Q: What does linear response in PBEsol give for LiZr2PTe2 [R-3m, rhombohedral]?
A: The electron-phonon coupling λ is 0.35.

Q: What does linear response in PBEsol give for Mo2AlB [P63/mmc]?
A: The electron-phonon coupling λ is 0.36.

Q: What does linear response in PBEsol give for ε-ZrH2 [I4/mmm]?
A: The electron-phonon coupling λ is 0.19.

Task: estimate the linear response in PBEsol result for ThRhSi3 [I4mm, tetragonal].
Answer: electron-phonon coupling λ 0.39

Q: What does linear response in PBEsol give for RaBaPb2 [Amm2, orthorhombic]?
A: The electron-phonon coupling λ is 0.23.

Task: estimate the linear response in PBEsol result for LiBeB [P21/m].
Answer: electron-phonon coupling λ 0.24

Q: What does linear response in PBEsol give for LiPdBe2 [Fm-3m, cubic]?
A: The electron-phonon coupling λ is 0.62.

Task: estimate the linear response in PBEsol result for Ti2CH [P3m1].
Answer: electron-phonon coupling λ 0.35

Task: estimate the linear response in PBEsol result for KBaHg2 [Fm-3m, cubic].
Answer: electron-phonon coupling λ 0.84

Q: What does linear response in PBEsol give for Nb3H [I-4m2, tetragonal]?
A: The electron-phonon coupling λ is 0.63.

Task: estimate the linear response in PBEsol result for Na2PdSb [F-43m, cubic].
Answer: electron-phonon coupling λ 0.69

Q: What does linear response in PBEsol give for NbAs2S2 [R3m]?
A: The electron-phonon coupling λ is 0.72.

Task: estimate the linear response in PBEsol result for BaPd [Cmcm, orthorhombic].
Answer: electron-phonon coupling λ 0.10

Task: estimate the linear response in PBEsol result for Li2ScIn [Fm-3m, cubic].
Answer: electron-phonon coupling λ 0.11

Q: What does linear response in PBEsol give for Ti3MoC4 [R-3m]?
A: The electron-phonon coupling λ is 0.68.

Task: estimate the linear response in r2SCAN result for NaCuH3 [I4/mcm].
Answer: electron-phonon coupling λ 0.48

Q: What does linear response in PBEsol give for antiperovskite Ni3InN?
A: The electron-phonon coupling λ is 0.31.

Q: What does linear response in PBEsol give for ordered Ta0.5Nb0.5 [Cmme, orthorhombic]?
A: The electron-phonon coupling λ is 1.12.
Experiment gives NbTa (alloy, Im-3m) an electron–phonon coupling constant of 0.78 (by McMillan's formula, from measured Tc and Debye temperature).

Q: What does linear response in PBEsol give for Y2TcH6 [Fm-3m, cubic]?
A: The electron-phonon coupling λ is 1.51.

Task: estimate the linear response in PBEsol result for La5ThIn2 [I4/mmm, tetragonal].
Answer: electron-phonon coupling λ 1.59

Q: What does linear response in PBEsol give for Na2PtH3 [Immm, orthorhombic]?
A: The electron-phonon coupling λ is 0.33.

Task: estimate the linear response in PBEsol result for rock-salt LuSe [Fm-3m].
Answer: electron-phonon coupling λ 0.98

Q: What does linear response in PBEsol give for Zr2TiN3 [P-3m1]?
A: The electron-phonon coupling λ is 0.68.

Task: estimate the linear response in PBEsol result for CuAuBe2 [Fm-3m, cubic].
Answer: electron-phonon coupling λ 0.48